{"formula": "Ta2C", "sg": "P-31m", "xc": "DFT-HSE06", "density of electronic states g(E) within roughly 0.2 eV on either side of the Fermi level [states/eV per atom]": 0.273}
{"formula": "MgPd3Ag2", "sg": "P-3m1", "xc": "r2SCAN+rVV10", "density of electronic states g(E) within roughly 0.2 eV on either side of the Fermi level [states/eV per atom]": 0.193}
{"formula": "Y3C", "sg": "R-3c", "xc": "LDA (VWN)", "density of electronic states g(E) within roughly 0.2 eV on either side of the Fermi level [states/eV per atom]": 1.444}
{"formula": "Ti3Mo2Pt", "sg": "P4/mmm", "xc": "PBEsol+SOC", "density of electronic states g(E) within roughly 0.2 eV on either side of the Fermi level [states/eV per atom]": 1.013}
{"formula": "Ag2Rh5", "sg": "I4/mmm, no. 139", "case": "uniaxial strain ε = +2% along [001]", "xc": "DFT-PBEsol", "density of electronic states g(E) within roughly 0.2 eV on either side of the Fermi level [states/eV per atom]": 1.145, "energy relative to the unstrained structure [meV/atom]": 3.404, "uniaxial tensile stress (negative in compression) [GPa]": 3.784}
{"formula": "FeAs2", "sg": "I4/mcm, no. 140", "xc": "HISS", "density of electronic states g(E) within roughly 0.2 eV on either side of the Fermi level [states/eV per atom]": 0.396}
{"formula": "Nb3CrC4", "sg": "Pm-3m", "case": "-1% biaxial strain in the (001) plane", "xc": "DFT-r2SCAN", "density of electronic states g(E) within roughly 0.2 eV on either side of the Fermi level [states/eV per atom]": 0.303, "spin polarisation of the electronic states near the Fermi level [%]": 2.49, "largest single-site spin moment (m_max) [μB]": 2.304, "energy relative to the unstrained structure [meV/atom]": 5.043, "mean biaxial stress (tension positive) [GPa]": -7.663}
{"formula": "CaMn2As2", "sg": "P-3m1", "case": "+1% biaxial strain in the (0001) plane", "xc": "r2SCAN+SOC", "remark": "not the ground state", "density of electronic states g(E) within roughly 0.2 eV on either side of the Fermi level [states/eV per atom]": 0.267, "largest single-site spin moment (m_max) [μB]": 4.380, "maximum absolute site-resolved orbital moment m_orb [μB]": 0.006}
{"formula": "ordered Ti0.5Zr0.5Zn", "sg": "Fm-3m, no. 225", "case": "in the unit cell of HfZrZn2", "xc": "DFT-PBEsol", "density of electronic states g(E) within roughly 0.2 eV on either side of the Fermi level [states/eV per atom]": 0.406, "directionally averaged bare plasma frequency [eV]": 1.559, "direction-averaged ρλ [10⁻¹⁶ Ω m²]": 64.79}
{"formula": "CuAuZnGeTe4", "sg": "I-4, no. 82", "xc": "DFT-PBEsol", "density of electronic states g(E) within roughly 0.2 eV on either side of the Fermi level [states/eV per atom]": 0.122}
{"formula": "Ti4Rh", "sg": "R-3m", "xc": "optB86b-vdW", "density of electronic states g(E) within roughly 0.2 eV on either side of the Fermi level [states/eV per atom]": 1.121}
{"formula": "LaYBi2", "sg": "R-3m, no. 166", "case": "-0.5% equibiaxial strain in (10-10)", "xc": "mBEEF", "density of electronic states g(E) within roughly 0.2 eV on either side of the Fermi level [states/eV per atom]": 0.126}
{"formula": "Ag8Al", "sg": "I4/mmm, no. 139", "case": "+1.5% equibiaxial strain in (110)", "xc": "HISS", "density of electronic states g(E) within roughly 0.2 eV on either side of the Fermi level [states/eV per atom]": 0.232, "energy relative to the unstrained structure [meV/atom]": 2.333, "mean biaxial stress (tension positive) [GPa]": 1.222}
{"formula": "Pt3Sn", "sg": "P63/mmc", "xc": "optPBE-vdW", "density of electronic states g(E) within roughly 0.2 eV on either side of the Fermi level [states/eV per atom]": 0.581}
{"formula": "HfTaAl2", "sg": "Cmmm, no. 65", "case": "in the unit cell of TiTaAl2", "xc": "DFT-HSE06", "density of electronic states g(E) within roughly 0.2 eV on either side of the Fermi level [states/eV per atom]": 0.432, "avg. Fermi velocity vF [10⁵ m/s]": 6.014}
{"formula": "LaNi2P2", "sg": "I4/mmm", "case": "at 2.5 GPa", "xc": "DFT (LDA)", "density of electronic states g(E) within roughly 0.2 eV on either side of the Fermi level [states/eV per atom]": 0.354}
{"formula": "LaZnGa2Al4", "sg": "P4/mmm, no. 123", "xc": "DFT-HSE06", "density of electronic states g(E) within roughly 0.2 eV on either side of the Fermi level [states/eV per atom]": 0.328}
{"formula": "Mg3GaC", "sg": "Pm-3m, no. 221", "xc": "DFT-HSE06", "density of electronic states g(E) within roughly 0.2 eV on either side of the Fermi level [states/eV per atom]": 0.289, "polycrystalline shear modulus in the Voigt-Reuss-Hill approximation [GPa]": 43.45, "modulus of elasticity (Hill average) [GPa]": 107.4, "second-order elastic constant C11 [GPa]": 131.2, "second-order elastic constant C12 [GPa]": 36.07, "second-order elastic constant C44 [GPa]": 40.92}
{"formula": "Nb3WCN2", "sg": "Imm2", "xc": "DFT-r2SCAN", "density of electronic states g(E) within roughly 0.2 eV on either side of the Fermi level [states/eV per atom]": 0.340}
{"formula": "Sc2FeCuCo4C2", "sg": "I4/mmm, no. 139", "case": "P = 8 GPa", "xc": "DFT (LDA)", "density of electronic states g(E) within roughly 0.2 eV on either side of the Fermi level [states/eV per atom]": 0.569}
{"formula": "BaPdGe3", "sg": "I4mm, no. 107", "case": "uniaxial strain ε = -3% along [110]", "xc": "DFT-PBEsol", "density of electronic states g(E) within roughly 0.2 eV on either side of the Fermi level [states/eV per atom]": 0.363, "energy relative to the unstrained structure [meV/atom]": 5.868, "uniaxial tensile stress (negative in compression) [GPa]": -3.055}
{"formula": "B19 TiAu martensite", "case": "ε_biax = +1.5% in the (001) plane, all other strains zero", "measured": "unstrained TiAu (orthorhombic Pmma): ordered moment = 0.15 μB (for Ti, neutron diffraction)", "xc": "MS-PBEl", "density of electronic states g(E) within roughly 0.2 eV on either side of the Fermi level [states/eV per atom]": 0.803, "avg. Fermi velocity vF [10⁵ m/s]": 3.474, "spin polarisation of the electronic states near the Fermi level [%]": 11.76, "largest single-site spin moment (m_max) [μB]": 0.874, "energy relative to the unstrained structure [meV/atom]": 6.248, "mean biaxial stress (tension positive) [GPa]": 4.291}
{"formula": "Ag2HgPbTe4", "sg": "I-42m, no. 121", "xc": "DFT-PBEsol", "density of electronic states g(E) within roughly 0.2 eV on either side of the Fermi level [states/eV per atom]": 0.288}
{"formula": "BaInGe", "sg": "C2/m", "xc": "optB86b-vdW", "density of electronic states g(E) within roughly 0.2 eV on either side of the Fermi level [states/eV per atom]": 0.177}
{"formula": "VMoN", "sg": "P31m", "case": "on the lattice of TiMoN", "xc": "DFT-r2SCAN", "density of electronic states g(E) within roughly 0.2 eV on either side of the Fermi level [states/eV per atom]": 0.798}
{"formula": "ScTi5", "sg": "P-62m, no. 189", "case": "in the unit cell of ScZr5", "xc": "DFT-HSE06", "density of electronic states g(E) within roughly 0.2 eV on either side of the Fermi level [states/eV per atom]": 0.628}
{"formula": "BaSr3Pd", "sg": "I4mm, no. 107", "xc": "DFT (LDA)", "density of electronic states g(E) within roughly 0.2 eV on either side of the Fermi level [states/eV per atom]": 0.722}
{"formula": "MgCuZn", "sg": "Pm, no. 6", "xc": "DFT-PBEsol", "density of electronic states g(E) within roughly 0.2 eV on either side of the Fermi level [states/eV per atom]": 0.237, "directionally averaged bare plasma frequency [eV]": 7.165, "direction-averaged ρλ [10⁻¹⁶ Ω m²]": 10.96}
{"formula": "AuAg4In", "sg": "P3m1, no. 156", "xc": "DFT-HSE06", "remark": "doubtful", "density of electronic states g(E) within roughly 0.2 eV on either side of the Fermi level [states/eV per atom]": 0.227}
{"formula": "Y3Co2Zn", "sg": "P4/mmm, no. 123", "xc": "DFT-PBEsol", "density of electronic states g(E) within roughly 0.2 eV on either side of the Fermi level [states/eV per atom]": 0.631, "spin polarisation of the electronic states near the Fermi level [%]": 1.72, "polycrystalline shear modulus in the Voigt-Reuss-Hill approximation [GPa]": 39.87, "modulus of elasticity (Hill average) [GPa]": 103.1, "second-order elastic constant C11 [GPa]": 152.4, "second-order elastic constant C12 [GPa]": 47.28}
{"formula": "WP2", "sg": "Cmc21, no. 36", "case": "ε_biax = +2% in the (100) plane, all other strains zero", "xc": "DFT-HSE06", "density of electronic states g(E) within roughly 0.2 eV on either side of the Fermi level [states/eV per atom]": 0.131, "energy relative to the unstrained structure [meV/atom]": 18.56, "mean biaxial stress (tension positive) [GPa]": 9.785}
{"formula": "ZrPtPdZn", "sg": "I-4m2, no. 119", "xc": "revTPSS", "density of electronic states g(E) within roughly 0.2 eV on either side of the Fermi level [states/eV per atom]": 0.434, "avg. Fermi velocity vF [10⁵ m/s]": 2.454}